Computed values

We ran HSE06 hybrid DFT on monoclinic Cu2SiS3 [Cc] and found that its calculated Eg^dir is 2.52 eV, its ρ is 3.90 g/cc and its E_compound − E_competing phases is -28 meV per atom. Experimentally, it has a band gap of 2.56 eV (powder) and a density of 3.63 g/cm³ (low-temperature).

We ran r2SCAN meta-GGA on CaTeO4 [Pbcn] and found that its calculated Eg^dir is 3.24 eV.

When SrHgS2 [R-3m] is calculated with HSE06 hybrid DFT, the calculated Eg^dir is 3.84 eV, the ρ is 4.28 g/cc and the E_compound − E_competing phases is 36 meV per atom.

We ran B3LYP on Ca(N3)2 [Fddd] and found that its calculated Eg^dir is 5.07 eV and its ρ is 2.14 g/cc. Experiment gives Ca(N3)2 (Fddd) a density of 2.2 g/cm³.

When HfSe3 [P21/m] is calculated with HSE06+D3, the calculated Eg^dir is 1.04 eV, the ρ is 7.75 g/cc and the E_compound − E_competing phases is -58 meV per atom.

When barium strontium magnesium phosphide (BaSrMgP2) [Cmc2_1, orthorhombic] is calculated with HSE06 hybrid DFT, the calculated Eg^dir is 2.01 eV.

We ran HSE06 hybrid DFT on H-LaBO3 and found that its calculated Eg^dir is 6.56 eV, its ρ is 5.11 g/cc and its E_compound − E_competing phases is 10 meV per atom. When it is measured, the density is 5.06 g/cm³ (high-temperature monoclinic, directly measured density).

When antifluorite Li2Se is calculated with HSE06 hybrid DFT, the calculated Eg^dir is 4.39 eV.

We ran HSE06 hybrid DFT on TlCrSnS4 [Pm] and found that its calculated Eg^dir is 2.07 eV.

We ran HSE06 hybrid DFT on Ti3GeO8 [I-42m, tetragonal] and found that its calculated Eg^dir is 4.39 eV, its ρ is 5.01 g/cc and its E_compound − E_competing phases is 142 meV per atom.

We ran r2SCAN0 on scandium indium selenide (Sc3InSe6) [R3, rhombohedral] and found that its calculated Eg^dir is 3.17 eV, its ρ is 4.92 g/cc and its E_compound − E_competing phases is 62 meV per atom.

When GeCl [R-3m, rhombohedral] is calculated with HSE06 hybrid DFT, the calculated Eg^dir is 0.97 eV, the ρ is 2.90 g/cc and the E_compound − E_competing phases is 47 meV per atom.

We ran HSE06 hybrid DFT on gadolinium bismuth oxide (GdBiO3) [R-3, rhombohedral] and found that its calculated Eg^dir is 3.89 eV and its calculated fundamental gap including spin–orbit effects is 3.68 eV. As measured, GdBiO3 (fluorite-type cubic, Fm-3m) has a band gap of 2.25 eV (powder, UV-Vis diffuse reflectance).

When rubidium copper vanadium sulfide (RbCu2VS4) [Ama2, orthorhombic] is calculated with r2SCAN meta-GGA, the calculated Eg^dir is 1.40 eV. Experimentally, it has a band gap of 1.45 eV (optical measurement).

We ran HSE06 hybrid DFT on TiYSbO6 [P312, trigonal] and found that its calculated Eg^dir is 4.89 eV, its calculated fundamental gap including spin–orbit effects is 4.72 eV, its ρ is 5.26 g/cc and its E_compound − E_competing phases is 15 meV per atom.

When CdBeGe2P4 [I-4, tetragonal] is calculated with r2SCANh, the calculated Eg^dir is 2.07 eV, the calculated fundamental gap including spin–orbit effects is 1.74 eV, the ρ is 4.10 g/cc and the E_compound − E_competing phases is 45 meV per atom.

We ran HSE06 hybrid DFT on InI7 [P-1] and found that its calculated Eg^dir is 1.67 eV and its calculated fundamental gap including spin–orbit effects is 1.40 eV.

We ran r2SCAN+U on magnesium molybdenum oxide (MgMo2O7) [P2/c, monoclinic] and found that its calculated Eg^dir is 3.68 eV.

We ran HSE06 hybrid DFT on FeTi2O5 [Cmcm] and found that its calculated Eg^dir is 1.82 eV.

We ran HSE06 hybrid DFT on GaFe2LaCa2O8 [Pm, monoclinic] and found that its calculated Eg^dir is 3.57 eV and its calculated fundamental gap including spin–orbit effects is 3.48 eV.

When orthorhombic SiAs2 is calculated with HSE06 hybrid DFT, the calculated Eg^dir is 1.68 eV and the calculated fundamental gap including spin–orbit effects is 1.54 eV.

We ran HSE06 hybrid DFT on barium germanide (BaGe2) [Pnma, orthorhombic] and found that its calculated Eg^dir is 1.07 eV. As measured, it has a band gap of 1.0 eV (orthorhombic).

We ran HSE06 hybrid DFT on zinc beryllium telluride (ZnBe3Te4) [P-43m, cubic] and found that its calculated Eg^dir is 2.71 eV.

When Sr3Ge2O7 [I4/mmm, tetragonal] is calculated with r2SCANh, the calculated Eg^dir is 3.91 eV, the calculated fundamental gap including spin–orbit effects is 3.33 eV, the ρ is 5.98 g/cc and the E_compound − E_competing phases is 75 meV per atom.